Calculated properties

Experiment gives unstrained AlSb (F-43m) a band gap of 1.58 eV (indirect). With GW (G₀W₀@PBE), we obtain for zinc-blende AlSb (-4.5% biaxial strain in the (001) plane) a calculated band gap of 1.21 eV.
Calculations on kieserite-type MgH$_2$SeO$_5$ (+3% uniaxial strain along [010], other dimensions held) with HSE06@PBE yield a calculated band gap of 5.34 eV.
Calculations on an atomically thin sheet of HfSnSe$_4$ (+1% biaxial strain in its plane) with HSEsol (remark: doubtful: the step to a band edge, which was taken from another method's bands, may not hold here) yield a calculated band gap of 0.00 eV.
Calculations on HfWSe$_5$ [I4mm] with r2SCAN meta-GGA yield a calculated band gap of 0.00 eV.
With HSE06 hybrid DFT, we obtain for an atomically thin sheet of WSSe (-1.5% biaxial strain in its plane) a calculated band gap of 2.31 eV.
With HSE06 hybrid DFT, we obtain for SnCSe$_4$ [C2/m] a calculated band gap of 0.00 eV.
Experimentally, BaTiO3 (Pm-3m) has a band gap of 3.41 eV (thermal gap from high-temperature equilibrium conductivity (above 600 C), conductivity minimum vs PO2). Calculations on cubic BaTiO$_3$ with WC yield a calculated band gap of 1.81 eV.
With HSE06@PBE, we obtain for KLaSn$_2$O$_6$ [P4/mmm] (+3% uniaxial strain along [001], other dimensions held) a calculated band gap of 2.76 eV.
With GGA-PBEsol, we obtain for InAl$_2$BP$_4$ [R3m] (on the lattice of InAl2BAs4) a calculated band gap of 0.21 eV.
Calculations on In2GaAlSe6 [R3] with SCAN yield a calculated band gap of 0.00 eV.
Calculations on SrPbBi4O8 [Amm2] with HSE06 hybrid DFT yield a calculated band gap of 1.75 eV.
Calculations on an atomically thin sheet of BN (-1% biaxial strain in its plane) with HSE06@PBE yield a calculated band gap of 5.61 eV.
Experiment gives unstrained AgAlO2 (Pna21) a band gap of 2.83 eV. With HSE06@PBE, we obtain for 2H-AgAlO$_2$ (+1.5% biaxial strain in the (0001) plane, other dimensions held) a calculated band gap of 2.83 eV.
With GGA-PBEsol, we obtain for LiAlS2 [P3m1] (+3% biaxial strain in the (0001) plane, other dimensions held) a calculated band gap of 1.27 eV.
With GGA-PBEsol, we obtain for Cu$_3$Cd$_3$P$_4$ [P$\bar{4}$3m] (on the lattice of Cu3Zn3P4) a calculated band gap of 0.00 eV.
With GGA-PBEsol, we obtain for HfZrTiN$_3$ [P3m1] (+1% biaxial strain in the (0001) plane) a calculated band gap of 0.00 eV.